Calculated properties

compound; space group; system; theory; remark; result; observed
Al2In3N4Sb; Imm2; -; GGA-PBEsol; -; lowest optical-branch frequency at the BZ center (negative for an imaginary mode) 34.95 cm⁻¹; -
Nb3TaC4; Pm-3m; -; HSE06; -; B0 338 GPa; -
CuMgBa; P-6m2; -; GGA-PBEsol; -; V/N 29.2 Å³ per atom; -
Cd5SSeTe3; R3m; -; r2SCAN+D3(BJ)-ATM; -; formation energy -0.61 eV atom⁻¹; -
SnPt2TiSr; I-4m2; -; GGA-PBEsol; -; lowest optical-branch frequency at the BZ center (negative for an imaginary mode) 79.15 cm⁻¹; -
Sc2RbF7; Cmmm; -; GGA-PBEsol; doubtful; directionally averaged hole effective mass (harmonic mean) 4.432 m0; -
In3As2S; P-3m1; -; LDA; -; formation energy -0.26 eV atom⁻¹; -
Zr2SSe2Te; P3m1; lattice fixed to that of Ge2SSe2Te; HSE06; -; average DOS within approximately ±0.2 eV of the Fermi level 0.207 states/eV per atom; -
chalcopyrite AlCuS2; -; -; r2SCAN+D3(BJ); without LO-TO splitting; top zone-centre optical mode 452 cm⁻¹; highest zone-centre phonon = 446 cm⁻¹ (single crystal, 300 K, Raman scattering)
CoSr2BaSi2O8; P-3m1; -; GGA-PBEsol; -; formation energy -2.71 eV atom⁻¹; -
Ti6Ga2BC; C2/m; -; PET-OMAD-S (machine-learned potential); -; "arithmetic mean of the Voigt and Reuss shear moduli 87.02 GPa; Young's modulus (Voigt–Reuss–Hill average) 214.7 GPa; highest Γ-point phonon frequency of the simulation cell 628.3 cm⁻¹; mixing enthalpy with respect to Cmcm Ti3GaC and Cmcm Ti3GaB 5.018 meV per atom; ν (Hill average) 0.233; longitudinal wave speed cL in a polycrystal 6.879 km s⁻¹"; -
Al3N2P; Imm2; (001)-plane biaxial strain: +1.6%; GGA-PBEsol; -; "ΔE vs. the undeformed cell 3.767 meV per atom; direction-averaged in-plane stress σip (positive for tension) 2.701 GPa"; -
AlGa2BSb4; P3m1; (0001)-plane biaxial strain: -1%; HSE06; -; theoretical band gap 0.00 eV; -
Nb2HfC2; R-3m; -; GGA-PBEsol; -; "(ρλ)_ab 20.74 10⁻¹⁶ Ω m²; ρλ along the c-axis 25.63 10⁻¹⁶ Ω m²; ν (Hill average) 0.261; longitudinal wave speed cL in a polycrystal 6.551 km s⁻¹; transverse sound velocity vt of the polycrystalline aggregate 3.727 km s⁻¹; Debye temperature ΘD from the average sound velocity 522.4 K"; -
SnIn2SrO6; R3; -; SevenNet-l3i5 (machine-learned potential); -; "arithmetic mean of the Voigt and Reuss shear moduli 49.06 GPa; Young's modulus (Voigt–Reuss–Hill average) 130.3 GPa; elastic stiffness constant C11 216.0 GPa; elastic stiffness constant C12 114.7 GPa; elastic stiffness constant C13 79.96 GPa; elastic stiffness constant C33 174.6 GPa"; -
GaInNa2H4; Amm2; uniaxial strain ε = +2.4% along [001]; GW (G₀W₀@r2SCAN); -; theoretical band gap 1.93 eV; -